Simulation summary

Compound; Space group; Case; Functional; Result; expt.
La2RuZn; P21/m; -; r2SCAN; energy of formation -0.31 eV per atom; -
LiNiSbO4; Imma; (110) surface, slab: large; the study of adsorption in HSE06+D4 (starting from r2SCAN's structures); adsorption energy of OH by HSE06+D4 0.56 eV; -
ZnO; F-43m; no spin; r2SCAN; volume 11.8 Å³ per atom; ZnO (P63mc): volume 11.90 Å³/atom (293 K, diffraction)
cubic TaNb₆Ga; Pm3̄; -; r2SCAN; "density 9.43 g/cm³; energy above competing phases -4 meV/atom; cohesive energy 6.32 eV/atom; states at Fermi level 0.74 per eV per atom"; -